Computed values

Compound  Space group  System  Theory  Remark  Total magnetic moment per atom [Bohr magnetons per atom]  measured
VSe2  -  sheet, +0.5% biaxial strain in its plane  HSE06  not the ground state; doubtful  0.33  -
BaNiF4  Cmc21  -  r2SCAN  -  0.00  -
tetragonal Mn₃Fe₃Sn₂  P4mm  -  LDA (VWN)  -  1.60  -
cubic Zr₉CoNi₆In₁₄  Fm3̄m  -  PBE  -  0.00  -
tetragonal Ba₂FeTaO₆  P4/mmm  -  r2SCAN  -  0.47  -
cubic NdVO₃  Pm3̄m  -  LDA  -  0.70  -
monoclinic MnPS₄  C2/m  -  rVV10  -  0.67  -
tetragonal Fe₂PtNi₉  P4/mmm  -  PBE  -  0.93  -
Bi2RuFeO6  R3  -  PBE  -  0.48  -
tetragonal VMoN₂  P4/mmm  at 6 GPa  LDA  doubtful  0.00  -
orthorhombic FePtPdNi  Cmmm  -  LAK  -  1.16  -
rutile VO₂  P4₂/mnm  -3.6% uniaxial strain along [001], other dimensions held  PBEsol  -  0.30  -
trigonal Sr₃ZrTiRuO₉  P3m1  -2.4% uniaxial strain along [0001]  PBEsol  -  0.13  -
orthorhombic MnOTe  Imm2  +1% biaxial strain in the (001) plane  PBE  -  0.00  -
hexagonal KMnP₃O₉  P6̄c2  -  r2SCAN  -  0.00  -
Fe3B  Cmcm  -  PBE  -  1.49  -
cubic Sr₂TiFeO₆  Fm3̄m  -  LDA  doubtful  0.20  -
V6AgO15  Cm  -  PBE+U  -  0.04  -
Mn6ZnSnC2  P4/mmm  +1.2% uniaxial strain along [100]  PBEsol  -  0.82  unstrained MnSn0.166667Zn0.166667C0.333333 (alloy, Pm-3m): saturation moment per atom 0.192 μB (1.8 K, isothermal magnetization M(H))
Ca3MnO4  C2/m  -  PBEsol  -  0.62  -
orthorhombic WMn  Cmmm  +1.12% shear strain between [100] and [001]  PBE  -  0.66  -
L12 Pt3Ni  Pm-3m  -  BLYP  doubtful  0.32  -
VMnN  I41md  +1.5% uniaxial strain along [100]  PBE  doubtful  0.34  -
cubic FePdAgIn  F4̄3m  -  PBE  -  0.79  -